ordered Zr<sub>0.5</sub>Ti<sub>0.5</sub>Si<sub>0.5</sub>Ge<sub>0.5</sub> in Pm
functional: SevenNet-0 (machine-learned potential)
mean atomic volume: 17.0 Å3/atom

HfNF in F-43m, -1.2% [111] uniaxial strain
functional: PET-MAD-S 1.6+D3(BJ) (machine-learned potential)
mean atomic volume: 11.2 Å3/atom

cubic Laves phase ZrZn<sub>2</sub>
functional: r2SCAN+SOC
mean atomic volume: 16.5 Å3/atom
experiment: volume = 16.86 Å³/atom (diffraction)

delta-MoN in P6<sub>3</sub>mc
functional: PET-OMAD-S (machine-learned potential)
mean atomic volume: 9.8 Å3/atom
experiment: volume = 10.01 Å³/atom (diffraction)

Ba<sub>3</sub>Bi<sub>2</sub>O<sub>6</sub> in I4/mmm
functional: MACE-MPA-0 (machine-learned potential)
mean atomic volume: 20.0 Å3/atom

Nb3AsP2 in Cc
functional: DFT (LDA)
mean atomic volume: 15.8 Å3/atom

Co3O4 in Fd-3m, +3% biaxial strain in the (001) plane
functional: CHGNet 0.3.0 (machine-learned potential)
mean atomic volume: 9.8 Å3/atom
experiment: unstrained Co3O4 (Fd-3m): volume = 9.37 Å³/atom (diffraction)

YSc<sub>4</sub>GaN<sub>6</sub> in P4mm
functional: SevenNet-l3i5+D3(BJ) (machine-learned potential)
mean atomic volume: 11.6 Å3/atom

tetragonal lithium cobaltate in P4/mmm
functional: PET-OMat-S (machine-learned potential)
mean atomic volume: 8.5 Å3/atom
experiment: LiCoO2 (R-3m): volume = 8.06 Å³/atom (diffraction)

ordered Mg<sub>0.5</sub>Zn<sub>0.5</sub>O in Cm
functional: DFT-PBEsol
mean atomic volume: 11.8 Å3/atom

Nb<sub>5</sub>MoC<sub>3</sub>N<sub>3</sub> in P3m1, (0001)-plane biaxial strain: +1.5%
functional: DFT-PBE
mean atomic volume: 11.1 Å3/atom

La<sub>2</sub>RuAlO<sub>6</sub> in P4/mmm, at 4 gigapascals
functional: DFT-PBE
mean atomic volume: 11.6 Å3/atom

TaP in I41md
functional: DFT (LDA)
mean atomic volume: 15.3 Å3/atom

TeO<sub>2</sub> in P4<sub>3</sub>2<sub>1</sub>2, (001)-plane biaxial strain: +1.6%
functional: DFT-PBE
mean atomic volume: 16.2 Å3/atom
experiment: unstrained TeO2 (P41212): volume = 14.70 Å³/atom (diffraction)

MnCu<sub>3</sub> in Cmmm
functional: PET-OMat-S (machine-learned potential)
remark: not the ground state
mean atomic volume: 12.4 Å3/atom

RuCoNiSi6 in P3m1, at 5 GPa
functional: SevenNet-0 (machine-learned potential)
mean atomic volume: 13.4 Å3/atom

Mg<sub>2</sub>YB<sub>6</sub> in Cmmm
functional: DFT-PBE
mean atomic volume: 10.5 Å3/atom

InSb, at 4 gigapascals
functional: DFT-r2SCAN
mean atomic volume: 32.6 Å3/atom
experiment: InSb (F-43m) at ambient pressure: volume = 34.12 Å³/atom (diffraction)

ordered Ge<sub>0.75</sub>Sn<sub>0.25</sub> in P-4m2, (100)-plane biaxial strain: +2%
functional: DFT-PBE
mean atomic volume: 27.7 Å3/atom

trigonal Li3LaPBi in P3m1
functional: SevenNet-0 (machine-learned potential)
mean atomic volume: 21.3 Å3/atom

LiYZn<sub>6</sub>P<sub>5</sub> in I4mm, at 0.5 gigapascals
functional: PBE+D3(BJ)
mean atomic volume: 17.1 Å3/atom

ZrCrN2 in P4/mmm
functional: DFT-PBEsol
mean atomic volume: 10.5 Å3/atom

MnCoNi<sub>6</sub> in P4/mmm
functional: MACE-MPA-0 (machine-learned potential)
mean atomic volume: 11.2 Å3/atom

ordered W<sub>0.375</sub>Mo<sub>0.625</sub>N in P3m1
functional: DFT-r2SCAN
mean atomic volume: 10.1 Å3/atom